## orthorhombic Ga1 In1 S3 (space group Cmc21), -1.5% equibiaxial strain in (010)
r2SCAN+D3(BJ) results
a: 3.706 Å
length of lattice vector b: 19.46 Å
lattice constant c: 6.062 Å
crystallographic density Dx: 4.264 g/cm³
average nearest-neighbour interatomic distance: 2.316 Å
shortest Ga nearest-neighbour distance: 2.216 Å
observed: Ga1 In1 S3 (Cmc21): a = 3.811, b = 19.06, c = 6.194 Å (on the paper's own axes)

## cubic Lu2 Ni1 Zn1 (space group Fm-3m)
PBEsol results
remark: doubtful: two programs disagree under PBEsol
electron-phonon resistivity at 300 K: 20.6 μΩ·cm

## cubic Al1 Ge1 V6 (space group Pm-3)
r2SCAN results
electronic density of states near the Fermi level (within about 0.2 eV): 1.182 states/eV per atom
spin polarisation in the vicinity of the Fermi level: -25.35 %
highest spin moment of any atom: 0.337 μ_B

## CF5NS2 (space group P-1), at 1 GPa
PBE0 results
calculated VBM–CBM gap: 5.19 eV

## tetragonal Hf1 N1 Nb2 (space group P4/nmm)
OFR2 results
volume: 14.8 Å^3/atom

## orthorhombic Hf2 N4 V1 Zr1 (space group Pmm2)
PET-MAD-S 1.6 (machine-learned potential) results
E_f: -1.71 eV per atom

## tetragonal Sc2 Zn2 Zr1 (space group I4/mmm)
LDA results
electronic density of states near the Fermi level (within about 0.2 eV): 0.963 states/eV per atom

## Al5Bi3Se3 (space group Pmm2)
PBEsol results
volume: 29.7 Å^3/atom

## tetragonal Pd2 Pt1 Ti1 (space group P4/mmm), at the lattice parameters of HfPtPd2
LDA results
lowest q = 0 optical phonon frequency ν_opt (minus sign if imaginary): 99.76 cm⁻¹

## Cs2RbBr3F6 (space group C2/m)
r2SCANh results
volume: 29.6 Å^3/atom

## tetragonal Ag1 Au2 Cu1 Sc2 (space group I4/mmm)
r2SCAN+SOC results
volume: 17.5 Å^3/atom

## rhombohedral C1 Mg1 N2 (space group R-3m)
PET-MAD-S 1.6 (machine-learned potential) results
direction-averaged lattice contribution to the thermal conductivity at 300 K: 24.95 W/(m·K)
phonon thermal conductivity κph in the plane normal to c at 300 K: 23.17 W/(m·K)
κL along the c axis at 300 K: 28.51 W/(m·K)
isotopically pure lattice thermal conductivity κ_pure at 300 K, averaged over x, y and z: 25.92 W/(m·K)

## tetragonal Ag1 Ca1 Si2 Zn1 (space group I-4m2), +3% equibiaxial strain in (001)
HSE06 results
lowest q = 0 optical phonon frequency ν_opt (minus sign if imaginary): 77.46 cm⁻¹

## monoclinic ordered Mg0.4Zn0.4Cd0.2S0.4Te0.6 (space group Cm)
PBEsol results
K0: 49 GPa

## monoclinic Sn5 Sr1 Te6 (space group C2/m)
rev-vdW-DF2 results
directionally averaged hole effective mass (harmonic mean): 0.122 m₀

## La2Ni3P4 (space group P-4m2)
PET-OMat-S (machine-learned potential) results
volume: 16.7 Å^3/atom

## Fe2Cu3 (space group I4/mmm)
PBEsol+DMFT results
maximum long-time d-shell magnetic moment in the paramagnetic phase: 2.245 μ_B
largest instantaneous d-shell moment m_inst: 2.563 μ_B

## MgCdZn3S5 (space group R3m)
r2SCAN+D3(BJ) results
volume: 20.9 Å^3/atom

## triclinic Li1 S8 (space group P-1)
HSE06+D3(BJ) results
electronic density of states near the Fermi level (within about 0.2 eV): 0.228 states/eV per atom

## Rb4SSe (space group P4/mmm), +1% biaxial strain in the (001) plane
HSE03+SOC results
lowest q = 0 optical phonon frequency ν_opt (minus sign if imaginary): 44.38 cm⁻¹

## rhombohedral BaTiO3, uniaxially strained by +2.25% along [11-20]
SevenNet-l3i5 (machine-learned potential) results
E(ε) − E(0): 1.091 meV atom⁻¹
uniaxial stress (+ tensile, − compressive): 1.646 GPa

## monoclinic Co1 Cu10 Pt1 (space group C2/m)
MACE-MPA-0 (machine-learned potential) results
lowest q = 0 optical phonon frequency ν_opt (minus sign if imaginary): 82.84 cm⁻¹

## Mg4IrNiIn2 (space group P-6m2)
LDA results
electronic density of states near the Fermi level (within about 0.2 eV): 0.542 states/eV per atom

## orthorhombic Ge2 Hf1 O8 Si1 (space group Pmmm)
DD-RSH-CAM results
calculated Eg^dir: 4.962 eV